Calculated properties

With hybrid DFT (HSE06), we obtain for AuP$_{5}$O$_{13}$ (Cc) a calculated band gap of 2.96 eV.
With evGW0, we obtain for SiSF$_{2}$ (Amm2) a calculated band gap of 7.79 eV.
With DFT (r2SCAN), we obtain for Sc$_{2}$NiSb$_{2}$ (P$\bar{4}$m2) a calculated band gap of 0.00 eV.
Calculations on Pb$_{2}$Bi$_{2}$O$_{4}$Se (I4/mmm) with hybrid DFT (HSE06) yield a calculated band gap of 1.39 eV.
Calculations on Zr$_{2}$NiSi$_{4}$SbTe (P4/nmm) with DFT (r2SCAN) yield a calculated band gap of 0.00 eV.
Calculations on Mg$_{3}$BiN (Pm$\bar{3}$m) with hybrid DFT (HSE06) yield a calculated band gap of 1.26 eV.
With hybrid DFT (HSE06), we obtain for orthorhombic potassium tetrathioantimonate a calculated band gap of 3.40 eV.
Calculations on KB$_{5}$C (P3$_{1}$) with DFT (r2SCAN) yield a calculated band gap of 1.54 eV.
Calculations on MnFe4Te4 (Pmm2) with DFT (r2SCAN) yield a calculated band gap of 0.30 eV.
With hybrid DFT (HSE06), we obtain for Al$_{8}$CO$_{4}$N$_{4}$ (P1) a calculated band gap of 4.72 eV.
Calculations on SrSeO$_{3}$ (strontium selenite) (P2$_{1}$/c) with hybrid DFT (HSE06) yield a calculated band gap of 5.90 eV.
Experimentally, Ca2CdAs2 (Cmc21) has a band gap of 1.0 eV (UV/vis absorption). With DFT (r2SCAN), we obtain for Ca$_{2}$CdAs$_{2}$ (Cmc2$_{1}$) a calculated band gap of 1.35 eV.